At the r2SCAN+U level, Cu4MnFeO6 (Cm, no. 8) shows a formation energy of -1.18 eV atom⁻¹.
At the r²SCAN level, HfMnCoAl (P4/nmm, no. 129) shows a highest magnetic moment on any atom of 3.06 μB, a saturation magnetic polarisation J_s of 0.34 T and a magnitude of the spin polarization at the Fermi level of 58 %.
At the HSE06 level, Na2AgCr2O8 (P-1, no. 2) shows a formation energy of -1.38 eV atom⁻¹.
According to r²SCAN, NiP (nickel monophosphide) (Pbca, no. 61) (remark: the crystal is unstable) has an exothermicity of reaction with solid S of 0.42 eV per S atom.
At the r²SCAN level, Y2CoTi2N5 (Cmcm) shows a magnetic moment of 0.00 μ_B/atom.
At the r²SCAN level, the (2 1 0) face of ordered Mg0.75Hg0.25O (Pmn21, no. 31) shows an E_surf of 1.16 J m⁻².
At the diffusion Monte Carlo on cohesion (with LDA's fixed nodes) level, SbTe2IO12 (P-1, no. 2) shows an E_coh (DMC) of 3.24 eV atom⁻¹.
At the r²SCAN level, the (2 1 1) face of V6ZnIn (P4/mmm, no. 123) shows a WF of 3.86 eV.
At the r2SCAN+rVV10 level, the (0 1 0) face of NiVTe2 (Pmna, no. 53) shows a WF of 4.68 eV.
According to r²SCAN, Sr2InAlO5 (P-1) has a formation energy of -2.83 eV atom⁻¹.
According to r2SCAN+rVV10, RuSi2O7 (P21/c, no. 14) has a volume per atom of 13.8 Å^3/atom.
At the r2SCAN+rVV10 level, the (10-12) face of SrCdSn (P63mc, no. 186) shows an E_surf of 0.84 J m⁻².
According to r2SCAN+rVV10, MgSe (I-43m) has a bulk modulus B of 37 GPa. When MgSe (Fm-3m) is measured, the bulk modulus is 62.8 GPa (powder, energy-dispersive X-ray diffraction under pressure).
According to the RPA on a second structure type (on r2SCAN's orbitals), LaPtSb (F-43m, no. 216) (type: ZrBeSi) has a RPA total energy of the ZrBeSi-type polymorph relative to this structure of -34 meV atom⁻¹.
At the rev-vdW-DF2 level, HfTe2 (hafnium ditelluride) (R-3m, no. 166) shows a ρ of 7.85 g/cm³ and a D(E_F) of 0.318 per eV per atom.
According to r²SCAN, InVO4 (indium vanadate) (I41/a, no. 88) has a calculated min. direct gap of 2.13 eV.
According to GGA-PBEsol, the (1 0 0) face of TiW2Co (Fm-3m, no. 225) has an E_surf of 2.66 J m⁻².
At the r²SCAN level, MgSc3GeN5 (Pm) shows an energy relative to competing phases of 85 meV atom⁻¹, a cohesive energy E_c of 5.68 eV atom⁻¹ and a D(E_F) of 0.10 per eV per atom.
According to r²SCAN, Ta3BC2 (Pmmn, no. 59) has a shear modulus G of 213.2 GPa and an elastic modulus of 523 GPa.
At the r²SCAN level, Co6Pd3C (Fmmm, no. 69) shows a volume per atom of 12.1 Å^3/atom.
At the r2SCAN+rVV10 level, the (1 0 -1) face of TiTe3 (titanium tritelluride) (P21/m, no. 11) shows an E_surf of 0.25 J m⁻².
According to r²SCAN, Y2IrO5 (Pnma, no. 62) has a ρ of 6.91 g/cm³, an energy relative to competing phases of 184 meV atom⁻¹, a cohesive energy E_c of 6.31 eV atom⁻¹ and a D(E_F) of 0.19 per eV per atom.
According to r²SCAN, ReCoCu2AuGe (P1, no. 1) has a formation energy of 0.02 eV atom⁻¹.
At the r²SCAN level, Fe5Si3 (I4/mcm, no. 140) (no spin) shows a volume per atom of 10.5 Å^3/atom. Experimentally, Fe5Si3 (P63/mcm) has a volume of 11.58 Å³/atom (diffraction).